We ran DFT (PBEsol) on an As-for-Te substitution (AsTe) in CaTe2 in #205 (1 in 16) and found that its total spin moment per cell is 0.999 μB and its maximum local spin moment is 0.249 μB.
We ran DFT (PBEsol) on the (0001) surface of dhcp Al in P63/mmc (4.7 Å film) and found that its work function Φ is 4.3 eV. As measured, Al (Fm-3m) has a work function of 4.08 eV (approximate, electrode metal).
We ran DFT (PBEsol) on alpha-NaVO3 (001) in #15 (5.5 Å film) and found that its calculated energy gap is 3.2 eV. In experiments on bulk NaVO3 (C2/c), the band gap is 3.1 eV (powder, 295 K, diffuse reflectance).
We ran DFT (PBE) on CdHgZnTe3 in #44 and found that its lattice parameter a is 4.578 angstrom, its lattice parameter b is 4.584 angstrom and its lattice parameter c is 19.50 angstrom.
We ran rev-vdW-DF2 on a free-standing 2D crystal of HfSTe in #156 (1 layer) and found that its N(E) within ~0.2 eV of EF is 0.156 states/eV per atom.
When Al substituting for Ga in YGa2 in P6/mmm (1 in 16) is calculated with DFT (PBEsol), the substitution energy E_sub is 0.4 eV.
When a neutral vacant Zr site (VZr) in a sheet of ZrS2 (36-atom cell) is calculated with DFT-LDA, the thickness excluding van der Waals radii is 3.937 angstrom, the mean radial shift ⟨Δr⟩ of the defect's first neighbours (negative if inward) is -0.305 angstrom and the largest displacement magnitude among host-lattice atoms is 0.780 angstrom.
We ran DFT-LDA on rock-salt HfC and found that its mean atomic volume is 12 Å³ per atom.
We ran DFT (PBEsol) on W substituting for Nb (next to 2 C and 4 N) in Ti3Nb2CN4 in Cm (1 in 6) and found that its N(E) within ~0.4 eV of EF is 0.398 states/eV per atom.
When a sheet of CrBr3 is calculated with PW91, the calculated energy gap is 1.5 eV.
We ran PBEsol+D3(BJ) on BaH2 (001) in #62 (7.8 Å film) and found that its calculated Eg^dir is 2.821 eV.
When neutral antisite Al on the In sublattice (AlIn) in ordered Al0.25In0.75P in #215 (32-atom cell, from the pure elements) is calculated with PET-OMat-S (machine-learned potential), the E_f is -0.7 eV.